Computed values

MgZn₄Se₅ (#82) by PBEsol -> theoretical direct gap Eg,dir 1.484 eV
spinel cadmium gallate by vdW-DF-C09 -> theoretical direct gap Eg,dir 1.736 eV; vs experimental value: band gap 3.5 eV (powder, diffuse reflectance)
zinc blende aluminum phosphide, +1% biaxial strain in the (110) plane by r2SCANh -> theoretical direct gap Eg,dir 4.271 eV, E_strained − E_unstrained 2.352 meV/atom, average in-plane stress (tensile positive) 1.911 GPa; vs experimental value: unstrained AlP (cubic, F-43m): smallest direct gap 3.6 eV (4.2 K, at Γ point)
Sc₃InAlN₅ (#107) by LDA -> theoretical direct gap Eg,dir 0.197 eV
YSc₂Ga₂N₅ (#139) by RS-DDH -> theoretical direct gap Eg,dir 0.926 eV
CuAu-I GaAlAs₂ by r2SCAN+D3(BJ) -> theoretical direct gap Eg,dir 1.576 eV
Hg₂Zn₄TeSSe₄ (#5), +3.6% shear strain between [100] and [010] by DD-r2SCANH -> theoretical direct gap Eg,dir 1.395 eV
Ga₄SbAs₃ (#215) by LC-ωPBE -> theoretical direct gap Eg,dir 5.123 eV; vs experimental value: GaAs0.75Sb0.25 (alloy, F-43m): band gap 1.08 eV (film, 300 K, photoemission)